Ag₅Au₃S₄ (P1) by DFT-r2SCAN → electronic dielectric permittivity ε_el (r2SCAN meta-GGA) 8.01
MgGa₂Te₄ (I4̄) by DFT-r2SCAN → electronic dielectric permittivity ε_el (r2SCAN meta-GGA) 7.58
CuInSiS₄ (I4̄) by DFT-r2SCAN → electronic dielectric permittivity ε_el (r2SCAN meta-GGA) 6.22
scheelite-type CaZnF₄ by DFT-r2SCAN → electronic dielectric permittivity ε_el (r2SCAN meta-GGA) 2.27
Zr₃GeO₈ (I4̄2m) by DFT-r2SCAN → electronic dielectric permittivity ε_el (r2SCAN meta-GGA) 4.79
NaSb(PO4)2 (C2/m) by DFT-r2SCAN → electronic dielectric permittivity ε_el (r2SCAN meta-GGA) 2.77
Bi₃ScO₆ (R3̄) by DFT-r2SCAN → electronic dielectric permittivity ε_el (r2SCAN meta-GGA) 5.65
Ag₂GaAlTe₄ (I4̄) by DFT-r2SCAN → electronic dielectric permittivity ε_el (r2SCAN meta-GGA) 8.66
α-Si₃N₄ by DFT-r2SCAN → electronic dielectric permittivity ε_el (r2SCAN meta-GGA) 4.01 [expt.: Si3N4 (P63/m): electronic permittivity 4]
RbMgBO3 (P213) by DFT-r2SCAN → electronic dielectric permittivity ε_el (r2SCAN meta-GGA) 2.47
LiAgTiF₆ (P3̄1c) by DFT-r2SCAN → electronic dielectric permittivity ε_el (r2SCAN meta-GGA) 2.68
Al2SiTe (P-4m2) by DFT-r2SCAN → electronic dielectric permittivity ε_el (r2SCAN meta-GGA) 9.77
ScIn₃S₆ (I4₁/amd) by DFT-r2SCAN → electronic dielectric permittivity ε_el (r2SCAN meta-GGA) 6.43
Na3Ca3AlP4 (P63mc) by DFT-r2SCAN → electronic dielectric permittivity ε_el (r2SCAN meta-GGA) 6.35
MgAl2O4 spinel (Fd-3m) by DFT-r2SCAN → electronic dielectric permittivity ε_el (r2SCAN meta-GGA) 2.90 [expt.: electronic permittivity 3 (from n squared)]
GeSi₂Se₆ (Ibam) by DFT-r2SCAN → electronic dielectric permittivity ε_el (r2SCAN meta-GGA) 5.13